Simulation summary

PET-OMat-S (machine-learned potential) gives ordered In0.5Sc0.25Al0.25N (R3m, rhombohedral) a lowest optical phonon at the zone centre (negative if imaginary) of 97.34 cm⁻¹. PET-OMat-S (machine-learned potential) gives Ga5AlSb6 (P31m, trigonal) an energy of formation of -0.14 eV/atom. PET-MAD-S 1.6 (machine-learned potential) predicts that cubic perovskite PbMoO3 (Pm-3m, cubic) (lattice parameters set to BaMoO3 values) has a longitudinal speed of sound in a polycrystal of 5.119 km/s, a transverse speed of sound in a polycrystal of 2.372 km/s and an elastic Debye temperature of 336.6 K. r²SCAN gives ordered Cd2P3I0.5Cl0.5 (C2, monoclinic) (+0.8% (010) biaxial strain) a longest distance from P to its first shell of neighbours of 2.201 Å and a strain normal to the (010) plane of -0.662 %. rVV10 predicts that Ru2RhCo (P2/m) has a density of states within about 0.2 eV of the Fermi level of 1.313 states/eV per atom and a mean Fermi velocity of 4.089 10⁵ m/s. GGA-PBEsol gives ScInGa2O6 (R3, rhombohedral) (-1.5% (0001) biaxial strain) a volume of 10.7 Å³/atom. PET-OMat-S (machine-learned potential) gives Ba2YCu3O8 (P4/mmm, tetragonal) (+1.5% biaxial strain parallel to (100), zero out-of-plane strain) an energy relative to the unstrained cell of 4.442 meV/atom and a mean in-plane stress, positive in tension of 3.578 GPa. PET-OMat-S (machine-learned potential) predicts that Fe2RuNi (P4/mmm) (remark: not the ground state) has a shear modulus (Hill average) of 49.99 GPa, a Young's modulus (Hill average) of 135.4 GPa, an elastic constant C11 of 175.3 GPa, an elastic constant C12 of 163.8 GPa, an elastic constant C13 of 119.9 GPa and an elastic constant C33 of 236.5 GPa. GGA-PBEsol gives CsLaMoO5 (P4/nmm, tetragonal) (external pressure of 6 GPa) a calculated band gap of 3.09 eV. PBE+D3(BJ) gives HfSSe (R3m, rhombohedral) (+1% [1-100] uniaxial strain) a hole mass (harmonic mean over directions) of 0.340 m_e. optB88-vdW gives ZrTiWSi6 (P2, monoclinic) a density of states within about 0.2 eV of the Fermi level of 0.258 states/eV per atom. GGA-PBE gives alpha-GaPO4 (P3121) a lattice constant a of 5.010 Å, a lattice constant c of 11.26 Å, a density of 3.353 g/cm³, a mean distance to the nearest neighbour of 1.596 Å, a shortest distance from Ga to its first shell of neighbours of 1.840 Å and a longest distance from Ga to its first shell of neighbours of 1.848 Å. Experimentally, it has a = 4.92 Å (powder, X-ray diffraction) and a density of 3570 kg/m³. GGA-PBE predicts that ScInGaN3 (C2/c, monoclinic) has a lattice constant a of 5.454 Å, a lattice constant b of 9.690 Å, a lattice constant c of 5.492 Å, a density of 6.529 g/cm³, a mean distance to the nearest neighbour of 2.185 Å and a β of the conventional cell of 107.9 °. GGA-PBE gives ordered Ta0.5Nb0.5N (Imm2, orthorhombic) (remark: without LO-TO splitting) a top optical phonon of 581 cm-1. GGA-PBE predicts that GaAl2BP4 (Pm, monoclinic) (-2% (001) biaxial strain) has a calculated band gap of 0.85 eV. GGA-PBE gives FePt6C3 (Cm, monoclinic) a lattice constant a of 13.33 Å, a lattice constant b of 7.747 Å, a lattice constant c of 5.151 Å and a β of the conventional cell of 90.20 °. r²SCAN gives molybdenum a density of states within about 0.2 eV of the Fermi level of 0.567 states/eV per atom, a mean Fermi velocity of 8.277 10⁵ m/s, a shear modulus (Hill average) of 124.0 GPa, a Young's modulus (Hill average) of 323.1 GPa, an elastic constant C11 of 489.6 GPa and an elastic constant C12 of 165.5 GPa. Experiment gives it a shear modulus of 122 GPa (298 K), a Young's modulus of 329 GPa (bcc), a C11 of 464 GPa (bcc) and a C12 of 176 GPa (bcc, single crystal, 298 K). GFN1-xTB (tight binding) gives ordered WS1.5Se0.5 (P3m1, trigonal) a calculated band gap of 1.57 eV. PET-OMat-S (machine-learned potential) gives Al3Sb2As (I-4m2, tetragonal) (remark: without LO-TO splitting) a top optical phonon of 343 cm-1. Tersoff (force field) gives ordered Si0.5Ge0.5 (Pmm2, orthorhombic) (remark: without LO-TO splitting) a top optical phonon of 506 cm-1. When Si0.5Ge0.5 (diamond-type random alloy, Fd-3m) is measured, the highest zone-centre phonon is 490 cm⁻¹ (film, 300 K, Raman scattering). GGA-PBEsol gives ZnCdIn4Se8 (C2) (+1% uniaxial strain along [001], other dimensions held) a hole mass (harmonic mean over directions) of 0.234 m_e, an energy relative to the unstrained cell of 0.408 meV/atom and a uniaxial stress, positive in tension of 0.588 GPa. MACE-MPA-0 (machine-learned potential) gives CaTi4O8 (R-3m) a volume of 13.3 Å³/atom. r2SCAN+SOC gives niobium metal a volume of 18.0 Å³/atom. In experiments on it, the volume is 18.56 Å³/atom (diffraction). mBJ predicts that cubic lead titanium oxide (starting from the Pm-3m structure) has a calculated smallest direct gap of 2.292 eV. PET-OMAD-S+D3(BJ) (machine-learned potential) predicts that PbGeSiN4 (Pm, monoclinic) has a lowest optical phonon at the zone centre (negative if imaginary) of 42.37 cm⁻¹. PET-OMAD-S (machine-learned potential) predicts that Sn4GeSi7 (Pm, monoclinic) (remark: without LO-TO splitting) has a top optical phonon of 471 cm-1. PBE+D3(BJ) predicts that Cu2WS2Se2 (Fmm2, orthorhombic) has a lattice constant a of 7.622 Å, a lattice constant b of 7.815 Å, a lattice constant c of 10.18 Å, a density of 5.841 g/cm³, a mean distance to the nearest neighbour of 2.298 Å and a shortest distance from Se to its first shell of neighbours of 2.374 Å. PBE0@PBE gives a nanosheet of lead monoxide a calculated band gap of 4.23 eV. DFT-LDA predicts that Mg2CdZnO4 (P3m1) (+1.2% biaxial strain in the (11-20) plane) has an energy relative to the unstrained cell of 1.735 meV/atom and a mean in-plane stress, positive in tension of 1.882 GPa. GGA-PBEsol predicts that Pd2Ge (P63/mmc, hexagonal) has a density of 10.81 g/cm³, a mean distance to the nearest neighbour of 2.569 Å, a lattice constant a of 4.264 Å, a lattice constant c of 5.569 Å and a mean distance from the Pd site to its first shell of neighbours of 2.777 Å. When Pd2Ge (Fe2P type, P-62m) is measured, the density is 10.69 g/cm³ (X-ray density). MACE-MPA-0 (machine-learned potential) predicts that tungstic oxide (Cmcm, orthorhombic) (+3.6% [001] uniaxial strain) has a volume of 14.8 Å³/atom. Experimentally, unstrained WO3 (P21/c) has a volume of 13.22 Å³/atom (diffraction). HSE gives Ge7Si3 (R3m) (+4.5% uniaxial strain along [0001], other dimensions held) (remark: doubtful: the step to a band edge, which was taken from another method's bands, may not hold here) a calculated band gap of 0.54 eV.